Compound	Symmetry	Case	Theory	Remark	Result	experimental value
DyPdZn	P-62m	(11-21) surface	r2SCAN	-	surface energy σ 1.2 J/m^2	-
Ba₃Lu₄O₉	R3	-	r²SCAN0	-	volume per atom 16 Å3/atom	volume = 16.24 Å³/atom (diffraction)
Zr₃BiTe	P4/nmm	-	r²SCAN+rVV10	-	shear modulus μ 34 GPa; tensile modulus 82 GPa	-
Ga₂V₄O₁₁	P1̄	-	r²SCAN+U	the magnetic order is undecided	maximum atomic magnetic moment μ_max 0.83 μB; spontaneous magnetization 0.27 T; lowest energy among non-FM spin configurations, referenced to FM 0.0 meV per magnetic atom	-
YAsP₄	P2₁/m	-	r2SCAN	-	r2SCAN phonon thermal conductivity in the a direction at 300 K from Boltzmann transport theory 6.60 W m⁻¹ K⁻¹; κ_lat,b (300 K, BTE, r2SCAN) 8.97 W m⁻¹ K⁻¹; r2SCAN BTE lattice thermal conductivity along c at 300 K 9.07 W m⁻¹ K⁻¹; thermal-conductivity-weighted median phonon mean free path at 300 K from r2SCAN BTE calculations 71.6 nm; isotopically pure average lattice thermal conductivity at 300 K (r2SCAN, BTE) 8.09 W m⁻¹ K⁻¹; four-phonon (4ph) share of scattering among the phonons responsible for heat transport at 300 K from the Peierls–Boltzmann equation in r2SCAN 3.6 %	-
Ca₂Co₂GeN	Immm	double counting: fixed, kelvin: 600, wavelength: 248	r²SCAN+DMFT at 600 K with no U on the anions and a fixed double counting	-	computed paramagnetic-state gap in the dynamical mean-field theory calculation of optical properties 0.0 eV; DMFT-calculated reflectivity R at λ = 248 nm 29 %; optical absorption coefficient α at λ = 248 nm (DMFT) 74.8 per μm; ratio of DMFT to DFT optical spectral weight up to 0.5 eV 87 %; solar absorptance αs of the smooth metallic surface (DMFT) 49 %; DMFT-calculated visible light transmission (VLT) through a 10 nm metal layer 44 %	-
Ca4Bi6O13	Amm2	-	r²SCAN+rVV10	-	bulk modulus K 71 GPa	-
DyO(NO3)	Pcca	-	r²SCANh	4f moments left out	magnetic moment 0.0 μB/atom	-
BaY2O4	Pnma	-	r²SCAN0	-	computed direct gap Eg^dir 5.94 eV; calculated density 5.84 g cm⁻³; decomposition energy (negative if stable) -31 meV per atom	-
Ni₇SbAs₂	I4/mmm	-	r²SCAN+rVV10, harmonic	-	one-dimensional root-mean-square displacement of antimony at 298 K from dispersion-corrected r2SCAN 0.0708 angstrom	-
SrNiGe₂	Cmcm	(110) surface, NM calculation	r2SCAN	-	work function φ 2.7 eV	-
Ga7AlSb8	F-43m	(311) surface	r²SCAN+rVV10	-	surface energy σ 0.8 J/m^2	-
Zr₂O	P312	-	r2SCAN	-	shear modulus μ 83 GPa; tensile modulus 214 GPa	-
B2 ScPd	-	-	r2SCAN	-	magnetic moment 0.0 μB/atom	-
Rb₄MgF₆	R3̄c	-	r²SCAN+rVV10	-	calculated density 3.96 g cm⁻³; decomposition energy (negative if stable) 30 meV per atom; cohesion energy 4.16 eV/atom	-
ScOs₃B₄	Cmcm	-	a learned potential, quasi-harmonic to first order, on a structure that the potential relaxed and DFT didn't	-	thermal expansion coefficient along the c axis at 300 K from a machine-learned potential 5.0 10⁻⁶/K	-
KAu(SO₄)₂	C2/c	-	r²SCAN+rVV10	-	magnetic moment 0.0 μB/atom	-
Y3AlO6	R-3	-	G₀W₀@r²SCAN	-	p-type Fermi surface complexity factor Nv*K* from G0W0 4.2; mh* (G0W0, lightest direction) 1.81 mₑ; maximum directional hole effective mass (G₀W₀) 2.45 mₑ; assured Nv*K* for holes from single-shot GW 4.2; assured m*_DOS,h (G₀W₀) 5.73 mₑ	-
Bi₂OSe₂	P4/nmm	temperature: 600, carriers: holes, doping: 19	strained cells' stresses (r²SCAN+rVV10)	-	input longitudinal modulus for the AMSET calculation 98 GPa	-
ScMoSi	P-62m	-	PBEsol	-	shear modulus μ 68 GPa; tensile modulus 178 GPa	-
Li4CoMn3(PO4)4	Pm	-	derived from displacements and Berry phases for the dielectric response (r²SCAN+U)	-	lowest IR-active phonon frequency 121 cm-1	-
Pd₃B	Pnma	-	isotropic Eliashberg theory in r²SCAN	-	isotropic Eliashberg Tc 0.0 K	-
FeCo₂B	Pnma	(001) surface	r2SCAN	-	work function φ 4.6 eV	-
Cs₃NbO₄	Imm2	-	HSE06	-	volume per atom 27 Å3/atom	-